formula & symmetry & system & theory & calculated smallest direct gap [eV] & measured \\
\hline
cinnabar-type HgSe & - & - & PBE0@PBE & 1.730 & HgSe (F-43m): band gap = 0.0 eV (zero-gap material) \\
rutile HfO$_{2}$ & - & - & HSE06 hybrid DFT & 5.635 & HfO2 (phase not stated): smallest direct gap = 5.9 eV \\
rock-salt SrTe & Fm-3m & +2.4% uniaxial strain along [001] & GW (G₀W₀@PBE) & 3.711 & unstrained SrTe (Fm-3m): smallest direct gap = 3.6 eV (optical spectroscopy) \\
SnGe$_{2}$Si$_{3}$N$_{8}$ & #6 & biaxially strained by +1.2% in the (010) plane & HSE06@PBE & 3.518 & - \\
Na$_{3}$Cl$_{2}$I & #164 & biaxially strained by +1.6% in the (0001) plane & HSE06@PBE & 3.939 & - \\
ZrGeO$_{4}$ & #65 & - & DFT (PBE) & 1.429 & - \\
orthorhombic MgGeN$_{2}$ & - & biaxially strained by -0.75% in the (001) plane & TPSS & 2.715 & MgGeN2 (Pna21): band gap = 4.28 eV (film, optical transmittance) \\
LaCuSTe & #14 & biaxially strained by -0.75% in the (010) plane & PBE+D3 & 0.372 & - \\